Q: What does GGA-PBE give for Nb₄Cr₂Ge₅ [Ibam]?
A: The formation energy per atom is -0.29 eV atom⁻¹.

Q: What does PBE+D3 give for Al₂PAs [R3m]?
A: The m_e* is 0.33 m₀.

Task: estimate the PET-OMat-S (machine-learned potential) result for AlTi₃HfN₃ [P-3m1].
Answer: C44 132.1 GPa, ν_H 0.228, polycrystalline P-wave velocity 7.252 km s⁻¹, speed of sound (shear waves, polycrystal) 4.303 km s⁻¹ and Debye temperature Θ_D from the average sound velocity 619.1 K

Q: What does GGA-PBE give for hafnium disilicide [Fddd]?
A: The DOS within ~0.2 eV of E_F is 0.289 states/eV per atom.

Task: estimate the r²SCAN result for RuGa3 [P42/mnm].
Answer: crystallographic density D_x 7.334 g/cm3, average nearest-neighbor distance 2.446 Å, cell length a 6.463 Å, cell parameter along the c axis 6.727 Å and average distance from the Ga site to the atoms in its nearest-neighbour shell 2.509 Å
Experiment gives it a = 6.473, c = 6.706 Å (diffraction).

Q: What does GGA-PBE give for Cd₃MnO₄ [P4/mmm]?
A: The cell volume per atom is 13.1 Å³ per atom.

Q: What does GGA-PBE give for hcp Ir [P63/mmc]?
A: The crystallographic density D_x is 21.88 g/cm3, the average nearest-neighbor distance is 2.735 Å, the cell length a is 2.750 Å, the cell parameter along the c axis is 4.455 Å and the closest interatomic contact involving iridium is 2.735 Å.
In experiments on Ir (phase not stated), the density is 22560 kg/m³, or 22.56 g/cm³ (150 K).

Q: What does GGA-PBEsol give for spinel CdIn2Se4 [Fd-3m]?
A: The cell volume per atom is 26.3 Å³ per atom.